| formula | space group | case | experiment | functional | remark | result |
|---|---|---|---|---|---|---|
| ordered W0.5Mo0.5N | No. 25 | - | - | DFT (PBEsol) | - | average volume per atom 10 Å3/atom |
| Ta2O5 | No. 65 | relaxed from Cmmm | Ta2O5 (Pmmm): volume 12.73 Å³/atom (diffraction) | DFT-LDA | - | average volume per atom 14 Å3/atom |
| HfGeSi4O12 | No. 5 | at a pressure of 6 GPa | - | hybrid DFT (HSE06) | - | computed Eg (direct) 6.559 eV |
| Ge | P43212 | +2.4% uniaxial strain along [110], other dimensions held | - | GFN1-xTB (tight binding) | - | lowest optical phonon frequency at Γ (imaginary shown as negative) 53.89 1/cm |
| KLaBiTaO6 | No. 99 | - | - | MACE-MPA-0 (machine-learned potential) | - | average volume per atom 17 Å3/atom |
| In4Ga2P5As | Pm | +1% biaxial strain in the (100) plane | - | DFT (PBE) | - | E_strain 1.376 meV atom⁻¹; average in-plane stress (σxx + σyy)/2 (tensile > 0) 0.905 GPa |
| Ca2ScVO6 | I4/m | +2% biaxial strain in the (001) plane | - | r²SCAN+rVV10 | - | E_strain 8.189 meV atom⁻¹; average in-plane stress (σxx + σyy)/2 (tensile > 0) 5.609 GPa |
| PbHg2ZnTe4 | No. 1 | - | - | DFT (PBEsol) | - | energy relative to the ordered Pmm2 structure -16.71 meV atom⁻¹ |
| VTa2NbN4 | No. 156 | - | - | DFT-LDA | - | computed band-gap energy 0.0 eV |
| eta2-AlCu | - | initial symmetry P-1 | formation enthalpy -39.9 kJ/mol (η2) | DFT (r2SCAN) | doubtful: it includes the strain energy of another functional's geometry | formation energy per atom -0.2 eV/atom |
| YInAlGaO6 | No. 146 | (0001) in-plane biaxial strain of +1% | - | PET-OMat-S (machine-learned potential) | - | average volume per atom 11 Å3/atom |
| ordered In0.5Ga0.5N | No. 156 | at a pressure of 9 GPa | - | WC | - | average volume per atom 13 Å3/atom |
| GaBSb2 | No. 156 | - | - | DFT (r2SCAN) | - | stiffness matrix element C33 181.3 GPa; stiffness matrix element C44 39.70 GPa; ν_VRH 0.226; estimated Vickers hardness (empirical correlation) 7.045 GPa; aggregate compressional wave velocity VP 4.765 km s⁻¹; vt (polycrystal) 2.836 km s⁻¹ |
| Cs6OCl4 | No. 167 | - | - | DFT (PBEsol) | - | formation energy per atom -1.8 eV/atom |
| Nb8N5 | No. 123 | - | - | DFT (PBEsol) | - | density of electronic states g(E) within roughly 0.4 eV on either side of the Fermi level 0.564 states/eV per atom |
| ordered In0.75Ga0.25P0.25As0.75 | No. 25 | +0.75% [100] uniaxial strain | - | DFT (PBEsol) | - | E_strain 0.289 meV atom⁻¹; uniaxial stress (tension positive) 0.499 GPa |
| Mg3Si2GeN6 | No. 157 | - | - | MACE-MPA-0 (machine-learned potential) | - | lowest optical phonon frequency at Γ (imaginary shown as negative) 153.8 1/cm |
| Ni5Ge3 | No. 15 | (100) in-plane biaxial strain of -2% | - | DFT (PBE) | - | density of electronic states g(E) within roughly 0.4 eV on either side of the Fermi level 0.564 states/eV per atom; E_strain 7.288 meV atom⁻¹; average in-plane stress (σxx + σyy)/2 (tensile > 0) -5.234 GPa |
| orthorhombic perovskite BaTiO3 | - | - | volume 12.85 Å³/atom (diffraction) | DFT (PBEsol) | - | average volume per atom 13 Å3/atom |
| RhCu | No. 187 | - | - | DFT (PBE) | - | lowest optical phonon frequency at Γ (imaginary shown as negative) 97.85 1/cm |
| RbAg3O2 | No. 164 | fixed CsAg3O2 cell | - | WC | - | computed band-gap energy 1.3 eV |
| perovskite RbMnF3 | Pm-3m | -3% biaxial strain in the (001) plane | - | DFT (PBEsol) | - | average electron effective mass 0.47 m_0 |
| ordered Hf0.5Zr0.25Ti0.25O2 | No. 6 | - | - | SevenNet-0+D3(BJ) (machine-learned potential) | - | average volume per atom 11 Å3/atom |
| SrMg4Si3 | No. 123 | - | - | PET-OMAD-S (machine-learned potential) | - | GH 38.51 GPa; Hill-averaged Young's modulus 92.81 GPa; stiffness matrix element C11 104.4 GPa; stiffness matrix element C12 18.90 GPa; stiffness matrix element C13 30.37 GPa; stiffness matrix element C33 104.2 GPa |